Calculated properties

At the vdW-DF2 level, Ru5Ni2 (#166) (remark: doubtful: it includes the strain energy of another functional's geometry) shows an energy of formation of 0.23 eV per atom.

According to DFT (PBEsol), CaCd2SbBr3 (#123) (remark: doubtful: the cell and its end members may not have kept one structure) has an energy of mixing from Ca3SbBr3 and Cd3SbBr3 in the Pm-3m structure of -7.757 meV/atom.

At the DFT (PBEsol) level, a (110)-oriented Ti5Mn4Cu surface (#123) (slab thickness = 4.2 Å) shows a net moment of 0.41 μB per atom.

At the r2SCAN meta-GGA level, AuSn (#62) shows a volume of 22.0 Å³ per atom. Experiment gives AuSn (P63/mmc) a volume of 22.35 Å³/atom (diffraction).

According to DFT (PBEsol), PuAl2 (Fd-3m) has a lattice constant a of 7.660 Å. In the lab, PuAl2 (Fd-3m) shows a = 7.838 Å (MgCu2 type, Pu-rich limit).

At the HSE06 hybrid DFT level, a neutral tin interstitial in Cd2SnO4 (#55) (28 atoms per supercell) shows a calculated widest gap near the Fermi level of 0.496 eV and a calculated gap between filled and empty levels of 0.496 eV.

According to DFT-LDA, a (11-20)-oriented Ge3Si6C surface (#160) (slab thickness = 7.5 Å) (remark: doubtful: the cells may differ in a second way, such as a distortion that only some of them made, so their differences needn't come from the stated change) has a work function of 4.91 eV.

At the DFT (PBEsol) level, a neutral missing zinc atom (site 3 of 3) in Mg2Zn3Se3Te2 (#8) (30-atom cell, μ_i = μ_i(pure element)) shows a defect formation energy of 2.92 eV.

According to DFT (PBEsol), a neutral lattice vacancy (site 2 of 3) in Si (#12) (54-atom cell, μ_i = μ_i(pure element)) (remark: doubtful) has a defect formation energy of 3.45 eV.

At the HSE06 hybrid DFT level, a (110)-oriented TaFe4Al3 surface (#123) (slab thickness = 8.3 Å) shows a density of states within about 0.2 eV of the Fermi level of 0.312 states/eV per atom, a spin polarisation near the Fermi level of 9.42 % and a largest spin moment on one atom of 2.871 μB.

At the DFT-LDA level, an iron substitutional on zinc (next to 3 Se and 1 Te) in Zn5Se4Te (#8) (substitution level 1/15) (remark: doubtful: it includes the strain energy of another functional's geometry) shows a substitution energy of 1.98 eV.

At the DFT (PBEsol) level, a tungsten substitutional on titanium (12-fold site) in Ti6Ga2C (#123) (substitution level 1/24) shows a substitution energy of 0.50 eV.

According to r2SCAN meta-GGA, an arsenic substitutional on germanium (next to 2 Ge, 4 Hf and 3 Zr) in HfZrGe2 (#26) (substitution level 1/16) has a density of states within about 0.4 eV of the Fermi level of 0.309 states/eV per atom.

According to r²SCAN+SOC, SrIrIn2 (#63) (remark: doubtful: it includes the strain energy of another functional's geometry) has an energy of formation of -0.51 eV per atom.

According to rVV10, Sb substituting for S (next to 2 In and 1 Sc) in ScInS3 (Cc) (1 in 18) has a substitution energy of 2.30 eV.

At the HSE06 hybrid DFT level, a sodium substitutional on magnesium in karrooite (MgTi2O5) (substitution level 1/6) shows a calculated widest gap near the Fermi level of 4.018 eV, a calculated gap between filled and empty levels of 0.000 eV, a net spin moment of the cell of 1 μB and a largest spin moment on one atom of 0.187 μB. When undoped MgTi2O5 (pseudobrookite, Cmcm) is measured, the band gap is 3.4 eV.

At the revM11 level, LaAlOSe2 (#12) shows a calculated band gap of 6.17 eV.

According to r²SCAN+SOC, the (110) surface of TiTaWAl (F-43m) (9.0 Å film) has a density of states within about 0.2 eV of the Fermi level of 0.564 states/eV per atom.

According to HSE12, the (110) surface of In3Ga2Te5 (I4/mmm) (9.1 Å film) has a work function of 4.72 eV.

According to PET-OMat-S (machine-learned potential), a neutral Al-on-Nb antisite in Nb2Cr3Al (R-3m) (24-atom cell, from the pure elements) has a defect formation energy of 0.46 eV.

At the WC level, a germanium substitutional on aluminum (site 1 of 3) in Ru2Ni3PtAl6 (#123) (8.33% Ge substitution) shows a density of states within about 0.4 eV of the Fermi level of 0.427 states/eV per atom.

At the r2SCAN meta-GGA level, N substituting for O in CuAl2O4 (Fd-3m) (1 in 16) shows a density of states within about 0.4 eV of the Fermi level of 0.336 states/eV per atom, a spin polarisation near the Fermi level of -87.53 %, a net spin moment of the cell of 5 μB and a largest spin moment on one atom of 0.783 μB.

According to DFT (PBEsol), a (11-20)-oriented Mg2Cd3S3Te2 surface (#160) (slab thickness = 6.4 Å) has an ionization potential of 5.59 eV.

At the r²SCAN+SOC level, the (110) surface of BaSr4Ca (P4/mmm) (10.0 Å film) (remark: doubtful: the cells may differ in a second way, such as a distortion that only some of them made, so their differences needn't come from the stated change) shows a density of states within about 0.2 eV of the Fermi level of 1.437 states/eV per atom.